compound; space group; system; functional; volume [Å³/atom]; experimental value
CuIn3As2S2; No. 115; -; HSE12s; 24.9; -
ScGeSb; No. 129; -; r2SCAN meta-GGA; 21.4; -
K2Cu2SeTe; P-6m2; -; OFR2; 25.5; -
NbCo; No. 10; -; HSE06 hybrid DFT; 13.7; -
AuS; No. 12; -1.5% biaxial strain in the (100) plane; rev-vdW-DF2; 21.7; -
B2 MnRh; -; +0.8% biaxial strain in the (110) plane; r2SCAN meta-GGA; 13.9; unstrained MnRh (Pm-3m): volume = 14.10 Å³/atom (diffraction)
V2Cr3; No. 139; -1% biaxial strain in the (110) plane; r2SCAN meta-GGA; 11.9; -
beta-BeO; -; -; SevenNet-0 (machine-learned potential); 7.3; volume = 6.97 Å³/atom (diffraction)
BaSbSi; No. 187; -; PET-OMat-S (machine-learned potential); 32.1; -
RbLi2As; No. 225; -; DFT-LDA; 20.4; -
CaF2; No. 225; +2% uniaxial strain along [110]; r2SCAN+D4; 13.4; unstrained CaF2 (Fm-3m): volume = 13.59 Å³/atom (298 K, diffraction)
Mg2ZnCdTe4; No. 6; -1.2% biaxial strain in the (001) plane; r2SCAN meta-GGA; 32.4; -
L21 TiCo2Al; -; -; PET-OMat-S (machine-learned potential); 12.3; -
Sn4Si3C; No. 156; +1.5% biaxial strain in the (0001) plane; GAM; 25.9; -
ScLaZnIn; No. 216; -; DFT (PBEsol); 24.0; -
Mg2Zn3O5; No. 119; at 6 GPa; rigid-ion Morse (force field); 11.4; -